When Ba3As2P4N8O6 (space group #2) is calculated with MGGAC, the computed band gap is 4.9 eV.
When RbLaS2 (space group #166) is calculated with PET-OMAD-S (machine-learned potential), the lowest optical phonon at the zone centre (negative if imaginary) is 68.92 cm⁻¹, the mean lattice thermal conductivity at 300 K is 2.021 W/(m K), the lattice thermal conductivity across the c axis at 300 K is 2.170 W/(m K), the lattice thermal conductivity along the c axis at 300 K is 1.722 W/(m K) and the mean lattice thermal conductivity at 300 K with a single isotope of each element is 2.026 W/(m K).
When HfCo3Al2 (space group P4/mmm) is calculated with SevenNet-0 (machine-learned potential), the formation energy is -0.5 eV/atom.
We ran DFT (r2SCAN) on ZnHfSiO5 (space group #15) and found that its mean electron effective mass is 0.50 m_e.
When ScHOSe (space group P21/m) is calculated with DFT-PBEsol, the lowest optical phonon at the zone centre (negative if imaginary) is 96.49 cm⁻¹, the mean electronic relative permittivity is 7.202 and the long-wavelength refractive index (mean over directions) is 2.684.
When WRuCu2 (space group #38) is calculated with HSE03+SOC, the volume is 13 Å³/atom.
We ran HSE06+D3(BJ) on Hf2Se4Br3Cl (space group #1) and found that its formation energy is -1.4 eV/atom.
When A15 V3Au is calculated with DFT (r2SCAN), the density of states within about 0.4 eV of the Fermi level is 1.355 states/eV per atom.
When TbRu2B2 (space group #139) is calculated with DFT (r2SCAN), the computed band gap is 0.0 eV.
We ran DFT (r2SCAN) on TaP (space group #189) and found that its density is 9.853 g/cm³, its mean distance to the nearest neighbour is 2.429 Å, its lattice constant a is 6.191 Å, its lattice constant c is 3.228 Å and its mean distance from the P site to its 5 nearest neighbours is 2.486 Å. When TaP (I41md) is measured, the density is 11.143 g/cm³ (X-ray).
When YNbO4 (space group #12) is calculated with hybrid DFT (HSE06), the computed band gap is 4.9 eV. As measured, YNbO4 (monoclinic fergusonite, C2/c) has a band gap of 4.55 eV (powder, UV-vis diffuse reflectance).
When Ti4CrC4 (space group #87) is calculated with hybrid DFT (HSE06), the volume is 11 Å³/atom.